DFT results

orthorhombic BaSr2Sc6Zr6Sb6S3 [Immm, #71] was studied in DFT-r2SCAN, where its total magnetic moment per atom equals 0.00 Bohr magnetons per atom. When BaMnF4 (Cmc21) is measured, the volume is 16.13 Å³/atom (296 K, diffraction). Within r2SCAN+U, orthorhombic BaMnF4 [Cmc21, #36] is found to have a cell volume per atom of 15.9 A^3/atom. orthorhombic Ca8PbCu7F32 [Cmmm, #65] was studied in r2SCAN+U, Reuss's bound at 300 K, where its Reuss bound on the bulk modulus at T = 300 K calculated with r²SCAN+U equals 71.1 GPa. Within r2SCAN+rVV10, triclinic Ca7AgCu6O12Cl4 [P1, #1] is found to have a crystal density of 4.48 g/cm^3, an E_compound − E_competing phases of 95 meV per atom, an energy of cohesion of 4.71 eV atom⁻¹ and a D(EF) of 0.13 per eV per atom.